BLYP run on cesium silver bismuth bromide double perovskite finished: volume = 40.8 A^3/atom
HSE06+D3 run on Ba₄Ru₃O₁₀ in No. 64 finished: calculated E_g^dir = 1.66 eV
r2SCAN+D4 run on monoclinic bismuth manganite in No. 15 finished: net spin moment = 0.80 Bohr magnetons per atom; vs experiment: saturation moment per atom 0.72 μB (monoclinic distorted perovskite, ceramic, 5 K, magnetometry)
vdW-DF-cx run on ferberite (FeWO4) in P2/c finished: volume = 10.8 A^3/atom; vs experiment: volume 11.26 Å³/atom (diffraction)
PET-MAD (a learned potential that was trained on r2SCAN), at its own relaxed structure and not DFT's run on scheelite calcium tungstate finished: volume = 13.0 A^3/atom; vs experiment: volume 13.03 Å³/atom (diffraction)
r²SCAN run on platinum diarsenide in No. 205 finished: calculated E_g^dir = 1.09 eV
GGA-PBEsol run on Na₂MnGe₂Se₆ in No. 140 finished: volume = 25.4 A^3/atom; vs experiment: volume 26.19 Å³/atom (153 K, diffraction)
r2SCAN0 run on orthorhombic bismuth tantalate, r2SCAN-optimized structure finished: calculated band gap = 5.50 eV; vs experiment: BiTaO4 (phase not stated): band gap 2.7 eV
r2SCAN0 run on srebrodolskite (dicalcium ferrite) finished: volume = 12.2 A^3/atom; vs experiment: volume 12.40 Å³/atom (diffraction)
r2SCAN-L run on TlCuSe₂ in No. 122 finished: calculated band gap = 0.00 eV
OFR2 run on NbSe3 in P21/m finished: net spin moment = 0.00 Bohr magnetons per atom
GGA-PBE run on monazite neodymium phosphate finished: compression modulus = 111 GPa; vs experiment: bulk modulus 127 GPa (polycrystal)